Calculated properties

Calculations on Al2CuPt3 (P3m1, No. 156) (biaxial ε∥ = +3.6%, (0001) plane) with HSE06 yield a frequency of the lowest Γ-point optical mode (negative values denote imaginary frequencies) of 36.53 cm-1.
With PBEsol, we obtain for Au3Ni (P4/mmm, No. 123) a density of states within about 0.2 eV of the Fermi energy of 0.627 states/eV per atom, an average Fermi velocity of 4.271 10⁵ m/s, an orientationally averaged unscreened plasma frequency of 5.854 eV, an ωp (basal plane) of 5.796 eV, a Drude plasma frequency for light polarized along c of 5.967 eV and a direction-averaged resistivity scaling figure of merit (ρ0λ) of 10.05 10⁻¹⁶ Ω m².
Calculations on CoS (F-43m) with r²SCAN yield an average volume per atom of 15 Å^3/atom. When CoS (P63/mmc) is measured, the volume is 12.66 Å³/atom (diffraction).
With HSE06, we obtain for LaGa2 (Fd-3m) a formation energy from the elements of -0.7 eV atom⁻¹. Measurements on LaGa2 (P6/mmm) find a formation enthalpy of -208 kJ/mol, or -0.717 eV per atom (give or take 0.025, by direct synthesis calorimetry).
Calculations on L12 Fe3Ga (Pm-3m) (+1.5% shear strain between [001] and [110]) with rMS-RPBEl yield a net magnetization of 1.8 μB per atom.
Calculations on Al2GaP3 (P3m1, No. 156) with LDA yield a calculated smallest direct gap of 1.917 eV.
With r²SCAN+SOC, we obtain for H2K2Te (C2/c, No. 15) (remark: doubtful) a harmonic mean of the directional hole effective masses of 2.051 m_0.
With HSE06, we obtain for C2NNbTi2 (P3m1, No. 156) (constrained to the HfTi2C2N lattice) a calculated E_gap of 0.0 eV.